Simulation summary

Formula	Space group	Case	Functional	Remark	Result	measured
Nb-Au compound Nb2Au3	#139	-	r2SCAN meta-GGA	-	atomic volume 17.4 Å3/atom	-
hexagonal yttrium disilicide	-	applied [1-100]–[11-20] shear of +1.12%	GGA-PBEsol	-	N(E) within ~0.2 eV of E_F 0.580 states/eV per atom; mean magnitude of the group velocity on the Fermi surface 6.920 10⁵ m/s	-
baddeleyite-type titanium dioxide	#14	-	MACE-MPA-0 (machine-learned potential)	-	atomic volume 10.0 Å3/atom	volume 8.68 Å³/atom (diffraction)
niobium oxide Nb4O5	#137	+2.4% (100) biaxial strain	GGA-PBEsol	-	spectral reflectance at 589 nm 45.83 %; n at 589 nm 4.323; extinction coefficient k at 589 nm 1.893; n at 193 nm 2.000; extinction coefficient k at 193 nm 1.274	-
Ti4SnC2Se	#187	at 5 gigapascals	SCAN	-	N(E) within ~0.2 eV of E_F 0.411 states/eV per atom	-
Fe3Co2Mn	P-3m1	-	r2SCAN meta-GGA	-	total magnetic moment per atom 2.52 Bohr magnetons per atom	-
Cr-Cu compound Cr3Cu7	#12	-	HSE06 hybrid DFT	not the ground state	calculated energy gap 0.00 eV	-
gold palladium germanide Au4Pd4Ge	#139	-	MACE-MPA-0 (machine-learned potential)	-	B_0 129 GPa	-